formula & symmetry & case & theory & volume [Å³/atom] & experimental value \\
\hline
NaAgB2 & P-6m2 & at 6 GPa & PET-OMat-S (machine-learned potential) & 12.7 & - \\
Al3InSn2O8 & Cm & - & SevenNet-0 (machine-learned potential) & 13.9 & - \\
wurtzite GaAs & P63mc & - & DFT-PBEsol & 23.0 & GaAs (F-43m): volume = 22.59 Å³/atom (diffraction) \\
TaOTe & Cmmm & - & DFT-PBE & 18.8 & - \\
ReNb3S4Se4 & P3m1 & - & PBE+D3(BJ) & 19.4 & - \\
Ru2TiWO8 & P2/m & -1.5% uniaxial strain along [001] & DFT (r2SCAN) & 10.7 & - \\
CuAu-ordered InGaSb2 & P-4m2 & - & DFT-PBE & 33.2 & - \\
YGe2NbO8 & I-4 & - & MACE-MPA-0 (machine-learned potential) & 11.0 & - \\